1. β-bismuth tetratitanate, [010] axis strained uniaxially by -1%: DFT-HSE06 atomic volume 12.1 Å³/atom [measured: unstrained Bi2Ti4O11 (C2/m): volume = 12.24 Å³/atom (diffraction)]
2. Hg3Cd3Se2Te4 [C222]: DFT-PBEsol computed band gap 0.00 eV
3. ferroelectric lithium metaniobate [R3c], at a pressure of 3 GPa: DFT-PBEsol lowest ω_opt(Γ) (< 0 if imaginary) 155.5 cm⁻¹, isotropic average of the lattice thermal conductivity tensor at 300 K 5.208 W/m·K, phonon thermal conductivity κ_ph in the plane normal to c at 300 K 4.744 W/m·K, κ_ph ∥ c at 300 K 6.136 W/m·K, mean phonon thermal conductivity κ_ph at 300 K, excluding phonon-isotope scattering 5.220 W/m·K [measured: LiNbO3 (R3c) at ambient pressure: thermal conductivity = 4.18 W/(m K), thermal conductivity = 4.5 W/(m K) (single crystal, in the basal plane, 300 K), thermal conductivity = 4.4 W/(m K) (single crystal, along c, 300 K)]
4. Mo5Nb3 [P-4m2]: DFT-PBEsol C33 432.2 GPa, C44 76.51 GPa, VRH Poisson's ratio 0.323, aggregate compressional wave velocity V_P 6.177 km s⁻¹, isotropic aggregate V_S 3.160 km s⁻¹, θ_D from elastic constants 418.1 K
5. ordered Ba2Sb0.5P0.5 [Cmcm]: DFT-HSE06 θ_D from elastic constants 154.2 K
6. Al6Ga2Ru [P-62m]: PET-OMat-S (machine-learned potential) formation enthalpy -0.21 eV atom⁻¹
7. In2Ag [P4/nmm]: DFT (LDA) computed band gap 0.00 eV [measured: In2Ag (C16, I4/mcm): band gap = 0 eV (a metal, no gap)]
8. ordered Rb0.5Li0.5Cl [P4/nmm]: r2SCAN+D3(BJ) (remark: without LO-TO splitting) ω_max(Γ) 408 cm⁻¹
9. Cd6S5Se [P-3m1]: DFT-r2SCAN formation enthalpy -0.73 eV atom⁻¹
10. Al2SeSCl2 [P-1]: DFT (LDA) (remark: doubtful) electron effective mass m* 0.43 m₀
11. AgCaSI [R-3m]: vdW-DF3-opt1 formation enthalpy -1.37 eV atom⁻¹
12. RuCoCaGe2 [I-4m2]: DFT (LDA) atomic volume 16.4 Å³/atom